hexagonal close-packed lead by PBEsol => electronic DOS in a window of about ±0.2 eV centered on the Fermi energy 0.545 states/eV per atom, avg. Fermi velocity v_F 10.49 10⁵ m/s, arithmetic mean of the Voigt and Reuss shear moduli 11.30 GPa, isotropic Young's modulus in the Voigt–Reuss–Hill (VRH) scheme 31.38 GPa, stiffness matrix element C11 71.26 GPa, stiffness matrix element C12 43.37 GPa [measured: Pb (Fm-3m): shear modulus = 5.39 GPa (298 K); Pb (fcc, Fm-3m): Young's modulus = 16 GPa (298 K)]
orthorhombic MoW2 [Immm, No. 71] by PBEsol => electronic DOS in a window of about ±0.2 eV centered on the Fermi energy 0.805 states/eV per atom, avg. Fermi velocity v_F 6.299 10⁵ m/s
tetragonal AlBN2 [P-4m2, No. 115], -2% (110) biaxial strain by r²SCAN => volume 7.9 A^3/atom
hexagonal palladium monotelluride, 3 GPa by r²SCAN => resistivity ρ at 300 K 24.7 μΩ cm [measured: PdTe (NiAs-type hexagonal, P63/mmc) at ambient pressure: resistivity = 61.7 μΩ cm (single crystal, 300 K, four-probe resistivity)]
tetragonal Mo3Ru2Al [P4/mmm, No. 123] by PET-OMat-S (machine-learned potential) (remark: without LO-TO splitting) => highest optical phonon frequency at Γ 338 cm-1
trigonal silicon carbide (SiC) [P3m1, No. 156], -2% uniaxial strain parallel to [1-100] by HSE06 => calculated electronic band gap 1.25 eV [measured: unstrained SiC (2H, P63mc): band gap = 3.33 eV (indirect)]
tetragonal WMoCuAl5 [P4/mmm, No. 123] by PBE => heat of formation -0.20 eV per atom
rhombohedral strontium subnitride (Sr2N) [R-3m, No. 166] by PET-OMAD-S (machine-learned potential) (remark: without LO-TO splitting) => highest optical phonon frequency at Γ 353 cm-1